Simulation summary

As measured, Ca1 N2 Ti1 (Pmmn) has a volume of 13.41 Å³/atom (293 K, diffraction). r²SCAN predicts that tetragonal Ca1 N2 Ti1 (I41/amd, No. 141) has a volume of 12 Å³/atom. r2SCAN-L gives monoclinic Ge1 Si5 Ti3 (C2, No. 5) a density of states within about 0.2 eV of the Fermi level of 0.422 states/eV per atom. PET-MAD-S 1.6 (machine-learned potential) gives PbHg4S3Se2 (Imm2) a formation energy of -0.3 eV/atom. SevenNet-0 (machine-learned potential) predicts that FeNiAs (P-62m) has a shear modulus (Hill average) of 16.19 GPa, a Young's modulus (Hill average) of 46.36 GPa, an elastic constant C11 of 163.8 GPa, an elastic constant C12 of 120.4 GPa, an elastic constant C13 of 84.92 GPa and an elastic constant C33 of 128.9 GPa. rev-vdW-DF2 gives triclinic C4H5BrIN3 (P-1, No. 2) (remark: doubtful) a hole mass (harmonic mean over directions) of 5.070 m_e. GGA-PBEsol predicts that monoclinic Cu2SiS3 (ε_biax = +3% in the (001) plane) has an energy relative to the unstrained cell of 16.70 meV/atom and a mean in-plane stress, positive in tension of 5.045 GPa. GGA-PBEsol predicts that cubic Be3 Hg1 Te4 (P-43m, No. 215) has a formation energy of -0.2 eV/atom. PET-MAD-S 1.6 (machine-learned potential) gives rhombohedral Cs1 F6 Pt1 (R-3m, No. 166) (uniaxial strain ∥ [1-100]: -3%) an energy relative to the unstrained cell of 2.018 meV/atom and a uniaxial stress, positive in tension of -1.143 GPa. r²SCAN predicts that hexagonal Co1 Mn1 Si1 (P-62m, No. 189) (remark: doubtful: it includes the strain energy of another functional's geometry) has a formation energy of -0.4 eV/atom. GGA-PBEsol predicts that orthorhombic N4 Sn1 Ti1 V1 (Cmc21, No. 36) has a density of states within about 0.4 eV of the Fermi level of 0.316 states/eV per atom. PET-OMat-S (machine-learned potential) predicts that tetragonal Al1 Cu6 Ge1 (P4/mmm, No. 123) has a bulk modulus of 125 GPa. HSE gives monoclinic Mo2 O8 Ta1 W1 (P2/m, No. 10) (+1.12% shear deformation between [100] and [001]) a calculated band gap of 0.0 eV. PBEsol+DMFT predicts that CrMnAs2 (Pmn21) (+0.5% biaxial strain in the (100) plane) has a calculated band gap of 0.0 eV. HSE12 gives tetragonal Al1 Ru7 (I4/mmm, No. 139) a volume of 13 Å³/atom. r²SCAN predicts that hexagonal Ba2 Cl2 P1 Tl1 (P-6m2, No. 187) (uniaxial strain ∥ [1-100]: -2.25%) (remark: without LO-TO splitting) has a highest zone-center phonon frequency of 253 cm-1. r²SCAN gives hexagonal Al3 Cu1 Ge2 In3 (P-62m, No. 189) a density of states within about 0.2 eV of the Fermi level of 0.406 states/eV per atom. r²SCAN gives Ga7PAs4Sb2 (R3m) a calculated band gap of 0.0 eV. SevenNet-0 (machine-learned potential) gives tetragonal Al4 Ir1 Rh3 (P4/mmm, No. 123) (remark: without LO-TO splitting) a highest zone-center phonon frequency of 382 cm-1. HSE predicts that MgCN2 (R-3m) (-1% uniaxial strain along [0001]) has a mean transverse strain of 0.310 %. HSE06+D3(BJ) predicts that monoclinic Nb3 Se5 Te1 (Cm, No. 8) has a calculated band gap of 0.0 eV. GGA-PBEsol gives rhombohedral Cd1 La1 Pd2 (R-3m, No. 166) a reflectance at 589 nm of 48.63 %, a refractive index at 589 nm of 2.068, an extinction coefficient at 589 nm of 2.587, a refractive index at 193 nm of 1.157 and an extinction coefficient at 193 nm of 1.941. MACE-MPA-0 (machine-learned potential) predicts that cubic Mg1 Ni7 (Fm-3m, No. 225) has a longitudinal speed of sound in a polycrystal of 5.697 km/s, a transverse speed of sound in a polycrystal of 3.013 km/s and an elastic Debye temperature of 445.3 K. GGA-PBEsol gives orthorhombic Br1 Cl1 H4 Hg2 N2 (Pmm2, No. 25) (remark: doubtful) a hole mass (harmonic mean over directions) of 0.784 m_e. GGA-PBEsol gives Ti2ZnN (P63/mmc) (+2.25% shear strain between [0001] and [11-20]) a density of states within about 0.2 eV of the Fermi level of 0.539 states/eV per atom, an energy relative to the unstrained cell of 1.806 meV/atom and a shear stress of 1.974 GPa. r²SCAN gives monoclinic Fe1 Rb1 Se2 (C2/c, No. 15) a net magnetic moment of 0.0 μB/atom. As measured, C4H12Al2B12Cl12 (P21/c) has a = 8.907, b = 10.447, c = 14.033 Å (single crystal, 100 K, single-crystal X-ray diffraction, on the paper's own axes). HSE06+D3 predicts that monoclinic C4H12Al2B12Cl12 (P21/c, No. 14) (under 1 GPa) has a lattice constant a of 8.729 Å, a lattice constant b of 10.16 Å, a lattice constant c of 13.73 Å, a density of 1.837 g/cm³, a mean distance to the nearest neighbour of 1.518 Å and a shortest distance from B to its first shell of neighbours of 1.742 Å. WC predicts that Zr2VNi4Si4 (Imm2) has a density of states within about 0.4 eV of the Fermi level of 0.604 states/eV per atom, a spin polarisation near the Fermi level of 13.49 % and a largest spin moment on one atom of 0.802 μB. r²SCAN gives orthorhombic Ba1 O6 Pb1 Ti2 (Amm2, No. 38) (under 10 GPa) a calculated smallest direct gap of 2.430 eV. GGA-PBEsol gives CaCoNiSi2 (I-4m2) (on the lattice of CaCoNiGe2) a mean distance to the nearest neighbour of 2.465 Å and a mean distance from the Si site to its 5 nearest neighbours of 2.385 Å. GGA-PBEsol gives rhombohedral Al2 C2 N3 V3 (R3m, No. 160) a calculated band gap of 0.0 eV. r²SCAN predicts that Be6CdHgS8 (F-43m) has a calculated smallest direct gap of 2.875 eV. HSE06+D3 gives cubic Rn (Im-3m, No. 229) (under 6 GPa) a volume of 43 Å³/atom.